Calculated properties

Within r2SCAN+D3(BJ), AlLiCs2F6 (P-3m1) (remark: without LO-TO splitting) is found to have a highest Γ-point phonon frequency of 693 cm-1. Pt2AgAu (P2/m) was studied in PBEsol, where its transverse elastic wave velocity in the polycrystal equals 1.817 km/s and its Debye temperature Θ_D from the average sound velocity equals 243.3 K. Within PBEsol, Ag2In2Zr2TeSe5 (Pm) is found to have a transverse elastic wave velocity in the polycrystal of 1.702 km/s and a Debye temperature Θ_D from the average sound velocity of 193.1 K. W3Ta (Pm-3n) was studied in PBEsol, where its formation energy per atom equals 0.12 eV/atom. Ge2SO3 (Cm) was studied in r2SCAN+rVV10, where its m_e* equals 0.36 m0. Within SevenNet-0 (machine-learned potential), TaLaCa2O6 (R-3) is found to have a Hill shear modulus of 53.15 GPa, a Young's modulus (Voigt–Reuss–Hill average) of 138.4 GPa, an elastic stiffness coefficient c11 of 214.3 GPa, an elastic stiffness coefficient c12 of 101.4 GPa, an elastic stiffness coefficient c13 of 65.73 GPa and an elastic stiffness coefficient c33 of 170.8 GPa. VCa2I6 (P-31m) was studied in r2SCAN+D3(BJ)-ATM (remark: doubtful), where its directionally averaged hole effective mass (harmonic mean) equals 3.120 m0. Mg2CdZn2O5 (R3m) was studied in HSE06, where its theoretical min. direct gap equals 2.409 eV and its directionally averaged hole effective mass (harmonic mean) equals 1.353 m0. CdMg5S4Te2 (P3m1) was studied in SCAN, where its directionally averaged hole effective mass (harmonic mean) equals 0.516 m0. Within PBEsol, VTi2C2Si (P63mc) is found to have a N(E) within ~0.4 eV of E_F of 0.395 states/eV per atom, a Hill shear modulus of 137.3 GPa, a Young's modulus (Voigt–Reuss–Hill average) of 338.9 GPa, an elastic stiffness coefficient c11 of 357.5 GPa, an elastic stiffness coefficient c12 of 118.6 GPa and an elastic stiffness coefficient c13 of 146.2 GPa. In the lab, unstrained SnCo2Sc (Fm-3m) shows a volume of 14.81 Å³/atom (diffraction). L21 SnCo2Sc (+3% (001) biaxial strain) was studied in PET-OMat-S (machine-learned potential), where its cell volume per atom equals 15.5 Å^3/atom. Within r²SCAN, BiAlCdS (R3m) is found to have a cell volume per atom of 28.6 Å^3/atom.